{"compound": "h-TiAl2", "system": "uniaxial strain ∥ [010]: +2%", "method": "PET-OMAD-S (machine-learned potential)", "atomic volume [Å³ per atom]": 15.7, "observed": "unstrained TiAl2 (Cmmm): volume 16.09 Å³/atom (diffraction)"}
{"compound": "La4Ti3O12", "space_group": "R-3", "method": "SevenNet-l3i5 (machine-learned potential)", "atomic volume [Å³ per atom]": 12.6, "observed": "volume 12.33 Å³/atom (diffraction)"}
{"compound": "Sn2MgO3", "space_group": "P4/nmm", "method": "LDA", "E_f [eV/atom]": -1.68}
{"compound": "ZnCdW2O8", "space_group": "P2", "system": "uniaxial strain ∥ [100]: -1.6%", "method": "mBJ", "calculated E_g [eV]": 4.04}
{"compound": "AgAuAl", "space_group": "R3m", "method": "SevenNet-l3i5 (machine-learned potential)", "atomic volume [Å³ per atom]": 17.3}
{"compound": "Ni3Sb", "space_group": "Pmmn", "system": "uniaxial strain ∥ [001]: -1%", "method": "PBE", "a [Å]": 4.294, "unit-cell edge length b [Å]": 5.359, "c-axis length [Å]": 4.499, "density ρ [g/cm³]": 9.555, "mean nearest-neighbor separation [Å]": 2.578, "shortest bond length from Ni to its first coordination sphere [Å]": 2.572, "observed": "Ni3Sb (Pmmn): a = 4.301, b = 5.35, c = 4.526 Å (diffraction, on the paper's own axes)"}
{"compound": "AsTe", "space_group": "Fm-3m", "method": "PBE+D3", "atomic volume [Å³ per atom]": 25.9}
{"compound": "BiSbSe3", "system": "nanosheet", "method": "TPSS", "remark": "doubtful", "ionization potential [eV]": 5.80}